ZnEr2BaO5 (space group Pnma); HSE06+D3; high-frequency relative permittivity 3.98
NbSbO4 (space group Pna2_1); r2SCANh; high-frequency relative permittivity 5.27
B1 lead(II) telluride, structure relaxed with r2SCAN+D4; r²SCAN; high-frequency relative permittivity 23.2; vs experiment: electronic permittivity 32.8
scheelite-type lead(II) tungstate (space group I4_1/a), single point on the r2SCAN geometry; r2SCAN with independent particles and HSE06's gap; high-frequency relative permittivity 4.69; vs experiment: electronic permittivity 4.3 (single crystal, in the basal plane, 293 K, infrared reflectivity oscillator fit)